GW (G0W0@PBE) run on rhombohedral ScInN2 in R-3m finished: calculated minimum vertical band gap = 3.575 eV
HSEsol run on HfTiS4 in I-4m2 finished: calculated minimum vertical band gap = 0.931 eV
GW (G0W0@PBE) run on In2AlP3 in P3m1, +2% biaxial strain in the (11-20) plane, other dimensions held finished: calculated minimum vertical band gap = 1.312 eV
GW (G0W0@PBE) run on cubic beryllium monoxide in F-43m, +1.6% biaxial strain in the (111) plane, other dimensions held finished: calculated minimum vertical band gap = 9.657 eV; vs measured: unstrained BeO (P63mc): band gap 10.6 eV
HSE06@PBE run on Bi2InGaO6 in P-6m2 finished: calculated minimum vertical band gap = 3.065 eV
PBE run on antifluorite dicalcium germanide, +1.5% biaxial strain in the (001) plane finished: calculated minimum vertical band gap = 0.557 eV
PBE run on tetragonal lead(II) zirconate in P4mm, on the lattice of PbTiO3 (remark: doubtful: it relaxed to a cell whose proportions differ from the given one's by over 8%) finished: calculated minimum vertical band gap = 2.550 eV
PBEsol run on BaSr2O3 in P-3m1, -1% uniaxial strain along [0001] finished: calculated minimum vertical band gap = 2.643 eV
PBE run on rhombohedral LaYAl2O6 in R32, -2% uniaxial strain along [0001] finished: calculated minimum vertical band gap = 4.551 eV
PBE run on cuprite (red copper oxide) finished: calculated minimum vertical band gap = 0.581 eV; vs measured: band gap 2.0 eV (cuprite)
HSE06@PBE run on Ru4GeSi3 in R3, -1% biaxial strain in the (0001) plane (remark: doubtful: the step to a band edge, which was taken from another method's bands, may not hold here) finished: calculated minimum vertical band gap = 0.299 eV
HSE06@PBE run on cubic rubidium tribromoplumbate finished: calculated minimum vertical band gap = 2.123 eV
GFN1-xTB (tight binding) run on monoclinic SnSi7 in Pm, +1% biaxial strain in the (001) plane, other dimensions held (remark: doubtful: the gap is so narrow that the bands may be crossed or inverted) finished: calculated minimum vertical band gap = 0.245 eV
optB88-vdW run on rhombohedral MoSTe in R3m, -1.6% biaxial strain in the (0001) plane finished: calculated minimum vertical band gap = 1.273 eV
HSE06 run on tetragonal SnGeSi2O8 in I-4m2 finished: calculated minimum vertical band gap = 3.482 eV
GW (G0W0@PBE) run on epsilon-iron monosilicide, -3% uniaxial strain along [001], other dimensions held (remark: doubtful: the step to a band edge, which was taken from another method's bands, may not hold here) finished: calculated minimum vertical band gap = 0.165 eV; vs measured: unstrained FeSi (cubic FeSi (B20), P213): smallest direct gap 0.07 eV (single crystal, 7 K, spectroscopic ellipsometry)
GLLB-SC run on trigonal Mo2S3Se in P3m1, +3.6% uniaxial strain along [11-20], other dimensions held finished: calculated minimum vertical band gap = 1.276 eV
HSE06@PBE run on rhombohedral Al2PAs in R3m, -1.5% uniaxial strain along [0001] finished: calculated minimum vertical band gap = 2.943 eV
LDA run on cinnabar mercury(II) telluride finished: calculated minimum vertical band gap = 0.553 eV; vs measured: HgTe (F-43m): band gap 0.0 eV (300 K)
GW (G0W0@PBE) run on rutile titanium(IV) oxide, -1.6% uniaxial strain along [001] finished: calculated minimum vertical band gap = 3.172 eV; vs measured: unstrained TiO2 (rutile, P42/mnm): smallest direct gap 3.2 eV
PBE0 run on LiBr in P63/mmc, -2% biaxial strain in the (10-10) plane finished: calculated minimum vertical band gap = 6.866 eV; vs measured: unstrained LiBr (rock salt, Fm-3m): band gap 7.6 eV (mostly low-temperature values)
HSEsol run on tetragonal Ca2ZnH6 in I4/mmm finished: calculated minimum vertical band gap = 3.111 eV
HSE03 run on InN in F-43m finished: calculated minimum vertical band gap = 0.234 eV; vs measured: band gap 0.61 eV (zincblende, direct)
HSE06@PBE run on hexagonal In2SeS in P-6m2 finished: calculated minimum vertical band gap = 1.158 eV